Simulation summary

We ran PET-MAD-S 1.6 (machine-learned potential) on Zr6AgAu (space group Pm-3) and found that its formation energy is -0.19 eV/atom.
When CoCu<sub>5</sub> (space group #10) (with the lattice vectors of AlCu<sub>5</sub>) is calculated with optB86b-vdW, the magnetic moment is 0.21 μB/atom.
When Cs<sub>3</sub>ScF<sub>6</sub> (space group #225) is calculated with PBEsol+U, the electron effective mass is 0.46 m_e.
When RhZn2Ga (space group P21/m) (+1% biaxial strain in the (001) plane, other dimensions held) is calculated with PBEsol, the theoretical band gap is 0.00 eV.
When K2MgCoH6 (space group P-3m1) is calculated with LDA, the density of states within about 0.2 eV of the Fermi level is 0.296 states/eV per atom.
We ran PET-MAD-S 1.6+D3(BJ) (machine-learned potential) on PoAsBr (space group #156) and found that its bulk modulus is 36 GPa.
We ran HSE06 on Mo<sub>3</sub>Co<sub>2</sub>Cu<sub>3</sub> (space group #155) (remark: doubtful: a missing or small moment may come from starting with too little spin, or none) and found that its density of states within about 0.2 eV of the Fermi level is 0.655 states/eV per atom.
When Sr<sub>2</sub>Pd<sub>2</sub>Al (space group #43) (ε<sub>biax</sub> = +2% in the (001) plane) is calculated with PBEsol, the volume is 24.5 Å³/atom. In the lab, unstrained Sr2Pd2Al (Fdd2) shows a volume of 24.52 Å³/atom (293 K, diffraction).
When CrFeRhGe (space group F-43m) is calculated with RPA@PBEsol (remark: doubtful: it includes the strain energy of another functional's geometry), the formation energy is -0.11 eV/atom.
When Mo<sub>2</sub>Cr<sub>3</sub>Fe (space group #166) is calculated with r2SCAN (remark: doubtful: a missing or small moment may come from starting with too little spin, or none), the density of states within about 0.2 eV of the Fermi level is 1.343 states/eV per atom.
When LaCdPb (space group P63mc) is calculated with PBEsol, the density of states within about 0.2 eV of the Fermi level is 0.683 states/eV per atom, the shear modulus (Hill average) is 28.53 GPa, the Young's modulus (Hill average) is 72.83 GPa, the elastic constant C11 is 94.45 GPa, the elastic constant C12 is 44.57 GPa and the elastic constant C13 is 37.16 GPa.
We ran HSE06 on RbUO3Cl (space group P21/m) (remark: doubtful: it includes the strain energy of another functional's geometry) and found that its formation energy is -2.91 eV/atom.
When Hf<sub>4</sub>MnCu (space group #123) (+1% [100] uniaxial strain) is calculated with PET-OMat-S (machine-learned potential), the volume is 18.3 Å³/atom.
We ran r²SCANh on Ba<sub>4</sub>CaTe<sub>5</sub> (space group #166) (ε<sub>biax</sub> = +3% in the (0001) plane) and found that its theoretical band gap is 2.30 eV.
We ran HSE06 on beta-Li<sub>3</sub>N ([11-20], [1-100] shear strain component = +3%) and found that its theoretical band gap is 2.26 eV. Experiment gives unstrained Li3N (P6/mmm) a band gap of 2.2 eV (300 K).
We ran PBEsol on CuZnHgBSe<sub>4</sub> (space group #82) (remark: doubtful: the gap is so narrow that the bands may be inverted) and found that its hole mass (harmonic mean over directions) is 0.183 m_e.